First-principles data

Te2SbAsCl2 [Cm, monoclinic]
functional: rVV10
ΔE_f: -0.50 eV per atom

Li2CaAg2P2 [R-3m], -1.6% biaxial strain in the (10-10) plane
functional: DFT-PBEsol
average volume per atom: 16.5 Å^3/atom

InCu3PbS4 [Ama2, orthorhombic]
functional: hybrid DFT (HSE06)
theoretical min. direct gap: 1.877 eV
median optical transition energy: 5.213 eV

C18H16N2O4 [P-1], -3% biaxial strain in the (100) plane, other dimensions held
functional: rVV10
theoretical min. direct gap: 2.501 eV

CoPt2Mo [Cmcm, orthorhombic]
functional: PBEsol+DMFT
largest local d moment surviving at long times in the paramagnet: 0.540 μB
instantaneous d-shell moment (maximum over sites): 1.790 μB
quasi-particle mass in units of the bare band mass: 1.469

InHg2AgSe4 [Ama2, orthorhombic]
functional: DFT (r2SCAN)
average volume per atom: 28.9 Å^3/atom

Tl2LaAcTe3Se [Cm, monoclinic], Cm order with 50% unlike pairs
functional: B3LYP
theoretical E_g: 2.31 eV

chalcopyrite copper aluminum disulfide
functional: DFT-PBEsol
average volume per atom: 18.1 Å^3/atom
measured: volume = 18.38 Å³/atom (diffraction)